DFT results

r²SCAN+rVV10 gives the (311) surface plane of Zr3Cd3O (space group #227) a surface energy of 1.57 J/m². r²SCAN predicts that the (110) surface of Ga4Sb3As (space group P-43m) (remark: on (110), nearest to Ga) has a barrier to splitting gaseous CH4 in r2SCAN of 1.083 eV and a transition-state energy for splitting CH4 in r2SCAN of 1.08 eV. When KCaF3 (Pnma) is measured, the band gap is 10.86 eV. r²SCAN predicts that KCaF3 (space group #221) has a calculated band gap of 7.14 eV. r²SCAN+rVV10 gives the (101) surface plane of Li2BaGeO4 (space group #121) (remark: may be polar) a surface energy of 1.68 J/m². r²SCAN+rVV10 gives ZnSc2Se4 (space group #227) a density of 4.76 g/cm³, an energy above competing phases of 14 meV/atom and a cohesive energy of 4.62 eV/atom. RPBE against the same mixture relaxed again predicts that YTa2N4 (space group #63) (compare: mixture) has an energy in RPBE above the mixture of its competing phases of -56 meV per atom. r²SCAN gives the (111) surface plane of MgTi3N (space group #221) a surface energy of 2.16 J/m². r²SCAN predicts that Sc2Rh3Au3 (space group #99) has a bulk modulus of 166 GPa. HSE06, of the electrons alone, at long wavelengths gives 3R-AgScO2 a birefringence of 0.086 and a refractive index of 2.188. r²SCAN predicts that SmGa (space group Cmcm) has a density of 7.20 g/cm³, an energy above competing phases of -27 meV/atom and a states at Fermi level of 0.69 per eV per atom. In the lab, Ca2Sb2O7 (Imma) shows a bulk modulus of 154.6 GPa (295 K, high-pressure X-ray diffraction to 9.23 GPa). r²SCAN+rVV10 predicts that Ca2Sb2O7 (space group Imma) has a bulk modulus of 160 GPa. r²SCAN+U gives CeCr(BO3)2 (space group #148) an energy of formation of -2.96 eV per atom.